Computed values

| Crystal | Symmetry | Case | Functional | Remark | Result | experimental value |
|---|---|---|---|---|---|---|
| SnGeBi4Te8 | - | sheet | LDA | - | m<sub>e</sub>* 0.10 m_e | - |
| hexagonal ZrN | P6<sub>3</sub>/mmc, #194 | (0001) plane strained biaxially by +3%, remaining dimensions unchanged | r²SCAN | without LO-TO splitting | highest Γ-point phonon frequency 596 1/cm | - |
| cubic Ru | Im-3m, #229 | - | PBEsol | - | mean atomic volume 13.7 Å3/atom | Ru (P63/mmc): volume 13.55 Å³/atom (diffraction) |
| rhombohedral Sb<sub>2</sub>Te<sub>2</sub>S | R3m, #160 | - | LDA | without LO-TO splitting | highest Γ-point phonon frequency 207 1/cm | - |
| Li7TaO6 | R3 | - | HSEsol | - | calculated minimum direct band gap 6.187 eV | - |
| monoclinic Fe<sub>7</sub>Co<sub>6</sub>Ni | P2/m, #10 | (001) plane strained biaxially by +1%, remaining dimensions unchanged | r²SCAN | - | magnetization M 2.36 μB per atom | - |
| monoclinic TaSi<sub>3</sub>C<sub>2</sub>Ge<sub>2</sub> | Pm, #6 | - | r²SCAN | - | mean bond length between the Ta site and its 3 nearest neighbours 2.104 Å | - |
| BaCaGa2Bi2 | P2/m | +2.4% uniaxial strain along [100] | PBEsol | - | unit-cell parameter a 4.653 Å; length of lattice vector b 4.430 Å; c lattice constant 8.966 Å; mass per unit volume 6.607 g/cm^3; average nearest-neighbour interatomic distance 2.884 Å; minimum distance from Ba to its nearest neighbors 3.675 Å | - |